DFT results

Measurements on Mg3N2 (Ia-3) find a band gap of 2.8 eV. Within HSE06, trimagnesium dinitride [Ia-3] is found to have a computed min. direct gap of 2.75 eV.
LiVS2 [P63/mmc] was studied in r2SCAN+rVV10, with PBEsol+U's ε∞, where its εs equals 20.4.
Within r2SCAN, RbBiNb4O12 [R3] is found to have a crystallographic density Dx of 5.63 g/cm³ and a cohesive energy of the solid of 6.07 eV per atom.
Within HSE06, Be2SiS4 [I-4] is found to have a computed min. direct gap of 3.51 eV.
Sc6Fe17Ga6As [Fm-3m] was studied in r2SCAN, where its crystallographic density Dx equals 6.45 g/cm³, its energy above the convex hull of competing phases equals 107 meV per atom, its cohesive energy of the solid equals 4.36 eV per atom and its electronic DOS g(EF) equals 0.75 per eV per atom.
When SiO2 (amorphous, fused quartz fiber) is measured, the density is 2.2 g/cm³. silicon(IV) oxide [P61] was studied in r2SCAN, where its crystallographic density Dx equals 2.22 g/cm³ and its energy above the convex hull of competing phases equals 7 meV per atom.
CuZn2As2O6 [Pbam] (temperature: 300) was studied in Boltzmann equation in r2SCAN+U, where its r2SCAN+U average phonon linewidth-to-frequency ratio at 300 K equals 4.8 % and its proportion of κ_lat carried by intermode tunnelling at 300 K calculated with r2SCAN+U equals 27 %.
Na3Li9Ag6BiSb5 [P-4m2] was studied in r2SCAN, where its E_form equals -0.46 eV per atom.
La4Pt3 [R-3c] was studied in r2SCAN, where its transparency bandwidth above the lowest plasmon energy equals 0.00 eV, its width of the photon-energy range with indefinite permittivity equals 0.00 eV, its chroma √(a*² + b*²) equals 38, its lightness L* equals 80, its a* (CIE 1976 L*a*b*) equals -5 and its b* color value (+ yellow, − blue) equals 37.
Within PBEsol, MgW2O6 [P21/c] is found to have a compression modulus of 187 GPa.
Dy2Ge2O7 [Fd-3m] was studied in r2SCAN, where its shear modulus μ equals 126 GPa and its E equals 318 GPa.
As measured, BiCrO3 (C2/c) has a band gap of 2.7 eV (approximate value). orthorhombic bismuth chromite was studied in r2SCAN+U, where its computed min. direct gap equals 2.71 eV and its computed band gap with SOC equals 1.95 eV.
Within r2SCAN+rVV10, Cs2GaSb2 [Pnma] is found to have an E_form of -0.58 eV per atom.
Within the Boltzmann equation for a metal (on r2SCAN's electron-phonon coupling, with PBEsol's spin-orbit correction), Hf3B2N2 [R-3m] (spin-orbit: if heavy) is found to have a phonon contribution to the electrical resistivity at 300 K of 16.57 μΩ cm, a minimum over directions of the phonon-limited resistivity ρ at 300 K (r2SCAN, with SOC correction if any) of 13.67 μΩ cm, a ρ_max/ρ_min over directions (r2SCAN, SOC-corrected where applicable) of 2.10, an electron MFP at 300 K (r²SCAN, incl. SOC correction if any) of 9.9 nm, a τ_Drude (300 K, r2SCAN, SOC-corrected where applicable) of 10.6 fs and a line resistivity at 8 nm linewidth and 300 K (square cross-section, r2SCAN with any spin-orbit coupling correction) of 29.1 μΩ cm.
Within r2SCAN+rVV10, NaSc3S4 [R-3m] is found to have an E_form of -2.09 eV per atom.
Hf3C2N [Immm] (spin-orbit: if heavy) was studied in the Boltzmann equation for a metal (r2SCAN, scaled by Ziman's formula, with PBEsol's spin-orbit correction), where its ρph(77 K) from Ziman's formula (r2SCAN, with any SOC correction) equals 1.07 μΩ cm.